Simulation summary

GGA-PBE gives Ti3CoPd2Ge3 in #38 a cell volume per atom of 15.2 Å^3/atom. PET-OMat-S (machine-learned potential) gives orthorhombic ZnGeN2 in #33 ((100) in-plane biaxial strain of -1.5%) a cell volume per atom of 11.5 Å^3/atom. In the lab, unstrained ZnGeN2 (Pna21) shows a volume of 11.40 Å³/atom (diffraction). r²SCAN gives ZrCu in #221 ((001) in-plane biaxial strain of +1.5%) a cell volume per atom of 17.3 Å^3/atom. SevenNet-0 (machine-learned potential) gives In2GaSb3 in #9 a cell volume per atom of 34.3 Å^3/atom. GGA-PBE gives CdMnTe2 in R-3m a cell volume per atom of 26.5 Å^3/atom. GGA-PBEsol gives MgCd2S3 in #44 a cell volume per atom of 24.0 Å^3/atom. GGA-PBEsol predicts that TiZrO4 in I41/a has a cell volume per atom of 10.6 Å^3/atom. rigid-ion Morse (force field) predicts that cubic BaTiO3 in #221 ((001) in-plane biaxial strain of +0.75%) has a cell volume per atom of 12.9 Å^3/atom. In the lab, unstrained BaTiO3 (Pm-3m) shows a volume of 12.89 Å³/atom (diffraction). GGA-PBE gives CdSn3S4 in #166 (-3% [0001] uniaxial strain) a cell volume per atom of 23.7 Å^3/atom. PET-OMat-S (machine-learned potential) predicts that Ni4AgCuIn2 in #6 has a cell volume per atom of 14.1 Å^3/atom. r2SCAN+D3(BJ) predicts that Sn5MgO6 in #99 ((001) in-plane biaxial strain of +0.75%) has a cell volume per atom of 17.4 Å^3/atom. GGA-PBEsol predicts that HgBa2Ca2Zn3O8 in #123 (+1.6% [100] uniaxial strain) has a cell volume per atom of 15.0 Å^3/atom.